Simulation summary

[GGA-PBEsol] VNb₂Mn₃ (P4/mmm), on the lattice of TaNb2Mn3 (remark: without LO-TO splitting): ω_max(Γ) = 313 cm^-1
[PET-MAD-S 1.6 (machine-learned potential)] InB₃As₄ (R3m), at 10 GPa (remark: without LO-TO splitting): ω_max(Γ) = 742 cm^-1
[rVV10] Au₄H₄SeS₃ (Cm), -0.8% biaxial strain in the (100) plane (remark: without LO-TO splitting): ω_max(Γ) = 2418 cm^-1
[PET-OMAD-S+D3(BJ) (machine-learned potential)] ordered InAs₀.₂Sb₀.₈ (Imm2) (remark: without LO-TO splitting): ω_max(Γ) = 217 cm^-1
[rVV10] SnHgSe₂ (R3m) (remark: without LO-TO splitting): ω_max(Γ) = 181 cm^-1
[PET-MAD-S 1.6 (machine-learned potential)] chalcopyrite copper gallium disulfide (remark: without LO-TO splitting): ω_max(Γ) = 347 cm^-1; vs measured: highest zone-centre phonon = 372 cm⁻¹ (chalcopyrite, Raman spectroscopy)
[PET-OMat-S (machine-learned potential)] Mg6PtGa2 (P-62m) (remark: without LO-TO splitting): ω_max(Γ) = 282 cm^-1
[GGA-PBEsol] ScGaN2 (P2/m), -2.4% biaxial strain in the (100) plane (remark: without LO-TO splitting): ω_max(Γ) = 711 cm^-1
[GGA-PBEsol] KAuTe (F-43m) (remark: without LO-TO splitting): ω_max(Γ) = 170 cm^-1
[HSE] YCoP₂ (I-4m2) (remark: without LO-TO splitting): ω_max(Γ) = 390 cm^-1
[r²SCAN] silver aluminum oxide (P6₃/mmc), +0.75% biaxial strain in the (11-20) plane (remark: without LO-TO splitting): ω_max(Γ) = 796 cm^-1; vs measured: unstrained AgAlO2 (3-layer polytype, R-3m): highest zone-centre phonon = 711 cm⁻¹ (powder, Raman)
[PET-OMAD-S (machine-learned potential)] Cd2Mg3S3Se2 (Imm2) (remark: without LO-TO splitting): ω_max(Γ) = 365 cm^-1
[MACE-MPA-0 (machine-learned potential)] MgCu₅ (Cmmm), on the lattice of MgNi5 (remark: without LO-TO splitting): ω_max(Γ) = 345 cm^-1
[rev-vdW-DF2] GaAsSiS (P3m1) (remark: without LO-TO splitting): ω_max(Γ) = 444 cm^-1
[GGA-PBEsol] InAlPSb (P-4m2) (remark: without LO-TO splitting): ω_max(Γ) = 371 cm^-1
[PBEsol+D3(BJ)] CaO₄Br₂ (Ccce) (remark: doubtful: it relaxed to a cell whose proportions differ from the given one's by over 8%; without LO-TO splitting): ω_max(Γ) = 696 cm^-1
[GGA-PBEsol] phenacite-type germanium(IV) nitride, -2% biaxial strain in the (10-10) plane (remark: without LO-TO splitting): ω_max(Γ) = 920 cm^-1; vs measured: unstrained Ge3N4 (Fd-3m): highest zone-centre phonon = 856 cm⁻¹ (powder, Raman spectroscopy)
[optPBE-vdW] RbBaAs (P6₃/mmc) (remark: without LO-TO splitting): ω_max(Γ) = 116 cm^-1
[PET-OMat-S+D3(BJ) (machine-learned potential)] α-carbon monoxide (remark: without LO-TO splitting): ω_max(Γ) = 2132 cm^-1; vs measured: highest zone-centre phonon = 2139 cm⁻¹ (Raman scattering)
[GGA-PBEsol] PtNiSi₄ (R-3m) (remark: without LO-TO splitting): ω_max(Γ) = 368 cm^-1
[Stillinger-Weber (force field)] ordered CdS₀.₄Se₀.₆ (R3m), +1% biaxial strain in the (0001) plane, other dimensions held (remark: without LO-TO splitting): ω_max(Γ) = 360 cm^-1
[r²SCAN+D4] NaH₃N₃C₃O₃Cl (R3m), -0.75% biaxial strain in the (0001) plane (remark: without LO-TO splitting): ω_max(Γ) = 3291 cm^-1
[PET-OMat-S (machine-learned potential)] Mo₃Ni₂ (C2/m) (remark: without LO-TO splitting): ω_max(Γ) = 262 cm^-1
[r²SCAN] VMo₂ (I4/mmm) (remark: without LO-TO splitting): ω_max(Γ) = 304 cm^-1
[GGA-PBEsol] magnesium orthosilicate (P-3m1), +1% biaxial strain in the (0001) plane (remark: without LO-TO splitting): ω_max(Γ) = 959 cm^-1; vs measured: unstrained Mg2SiO4 (spinel, Fd-3m): highest zone-centre phonon = 837 cm⁻¹ (powder, micro-Raman)
[r²SCAN] germanium oxide (Pbca), on the lattice of TiO2 (remark: without LO-TO splitting): ω_max(Γ) = 738 cm^-1; vs measured: unstrained GeO2 (rutile, P42/mnm): highest zone-centre phonon = 870 cm⁻¹ (B2g Raman)
[HSE] Ag₂Pb₂S₃ (C2/m), on the lattice of Na2Pb2S3 (remark: without LO-TO splitting): ω_max(Γ) = 236 cm^-1
[GGA-PBEsol] WTeO₆ (R-3) (remark: without LO-TO splitting): ω_max(Γ) = 944 cm^-1
[PET-MAD-S 1.6 (machine-learned potential)] CdSiN₂ (I-42d) (remark: without LO-TO splitting): ω_max(Γ) = 914 cm^-1
[r²SCAN] Al₅PBi₂Sb₂ (R3m), +1.6% biaxial strain in the (0001) plane (remark: without LO-TO splitting): ω_max(Γ) = 416 cm^-1
[GGA-PBEsol] Al₈P₄As₃Sb (P3m1), -1.5% uniaxial strain along [11-20] (remark: without LO-TO splitting): ω_max(Γ) = 456 cm^-1
[GGA-PBEsol] Cd₂ZnTe₃ (P3m1) (remark: without LO-TO splitting): ω_max(Γ) = 180 cm^-1